Formation energy: calculated and measured

vacancy-ordered double perovskite Cs2GeCl6 (Fm-3m). In the lab it is -1451 kJ/mol, or -1.671 eV/atom (formation enthalpy, single crystal, 298 K). Calculations give -1.522 eV/atom with HSE06 hybrid DFT, -1.494 eV/atom with DFT (PBEsol), -1.664 eV/atom with DFT-LDA, -1.651 eV/atom with r2SCAN meta-GGA, -1.457 eV/atom with DFT (PBE) and -1.548 eV/atom with MACE-MPA-0 (machine-learned potential).

Mo2N (I41/amd). Experiment gives -69.61 kJ/mol, or -0.2405 eV/atom (formation enthalpy, powder, 298 K, combustion calorimetry), -81.89 kJ/mol, or -0.2829 eV/atom (formation enthalpy, powder, 298 K, combustion calorimetry) and -81.9 kJ/mol, or -0.283 eV per atom (formation enthalpy, at 298 K, by combustion calorimetry). Calculations give -0.177 eV/atom with B3LYP, -0.316 eV/atom with revTPSS, -0.246 eV/atom with HSE06 hybrid DFT, -0.267 eV/atom with DFT (PBE), -0.409 eV/atom with DFT (PBEsol), -0.419 eV/atom with vdW-DF-cx, -0.552 eV/atom with DFT-LDA and -0.319 eV/atom with r2SCAN meta-GGA.

K2S3O6 (Pnma). Experiment gives -1678.2 kJ/mol, or -1.5812 eV/atom (formation enthalpy, K5_1 type, 298 K) and -409.7 kcal/mol, or -1.615 eV/atom (formation enthalpy). Calculations give -1.598 eV/atom with r2SCAN meta-GGA.

CsCl-type ScZn. Measurements give -83 kJ/mol, or -0.4301 eV/atom (formation enthalpy, 298 K, high-temperature direct synthesis calorimetry). Calculations give -0.385 eV/atom with DFT (PBEsol), -0.431 eV/atom with r2SCAN+D3(BJ)-ATM, -0.409 eV/atom with r2SCAN+rVV10, -0.381 eV/atom with DFT (PBE), -0.376 eV/atom with RPA@r2SCAN, -0.389 eV/atom with SevenNet-l3i5 (machine-learned potential), -0.407 eV/atom with r2SCAN meta-GGA and -0.379 eV/atom with MACE-MPA-0 (machine-learned potential).

silver subfluoride (Ag2F). Experiment gives -211 kJ/mol, or -0.729 eV/atom (formation enthalpy, 298.15 K), -50.3 kcal/mol, or -0.727 eV/atom (formation enthalpy), -212 kJ/mol, or -0.732 eV/atom (formation enthalpy) and -210.7 kJ/mol, or -0.7279 eV/atom (formation enthalpy, anti-CdI2 type, 298 K). Calculations give -0.71 eV/atom with the RPA on formation and cohesion (on r2SCAN's orbitals), -0.738 eV/atom with HSE06 hybrid DFT, -0.832 eV/atom with SCAN, -0.722 eV/atom with PW91, -0.681 eV/atom with DFT (PBEsol), -0.697 eV/atom with SevenNet-0 (machine-learned potential), -0.696 eV/atom with DFT (PBE) and -0.847 eV/atom with r2SCAN meta-GGA.

two-layer pseudowollastonite (CaSiO3) (C2/c). In the lab it is -388.9 kcal/mol, or -3.373 eV/atom (formation enthalpy, pseudowollastonite, 298 K), -377.4 kcal/mol, or -3.273 eV/atom (formation enthalpy, α (pseudowollastonite), 298 K), -389.2 kcal/mol, or -3.375 eV/atom (formation enthalpy, pseudowollastonite, 298 K) and -1578 kJ/mol, or -3.271 eV/atom (formation enthalpy, α, pseudowollastonite, 298 K). Calculations give -3.077 eV/atom with DFT (PBEsol), -3.303 eV/atom with r2SCAN+rVV10, -3.312 eV/atom with r2SCAN0, -3.26 eV/atom with r2SCAN meta-GGA, -3.173 eV/atom with MACE-MPA-0 (machine-learned potential), -3.118 eV/atom with HSE06 hybrid DFT, -3.281 eV/atom with SCAN and -3.3 eV/atom with r2SCAN+D3(BJ).

ZnWO4 (P2/c). Measurements give -1273.8 kJ/mol, or -2.2003 eV/atom (formation enthalpy, monoclinic, 298 K), -1231 kJ/mol, or -2.126 eV/atom (formation enthalpy, 298 K, Kubaschewski's thermochemical tables), -294.6 kcal/mol, or -2.129 eV/atom (formation enthalpy, sanmartinite, 298 K) and -293 kcal/mol, or -2.12 eV/atom (formation enthalpy, 298 K). Calculations give -1.969 eV/atom with PBE0, -1.824 eV/atom with revPBE+D3, -1.959 eV/atom with HSE06 hybrid DFT, -2.24 eV/atom with vdW-DF2, -2.141 eV/atom with r2SCAN meta-GGA, -1.99 eV/atom with DFT (PBEsol), -2.098 eV/atom with PET-OMATPES (a learned potential that was trained on r2SCAN), at its own relaxed structure and not DFT's and -2.078 eV/atom with rev-vdW-DF2.

NdBi (Fm-3m). Measurements give -222.9 kJ/mol, or -1.155 eV per atom (formation enthalpy, give or take 0.022, at room temperature, by direct calorimetry) and -53.2 kcal/mol, or -1.15 eV/atom (formation enthalpy, NaCl type). Calculations give -1.216 eV/atom with r2SCAN+rVV10 and -1.208 eV/atom with r2SCAN meta-GGA.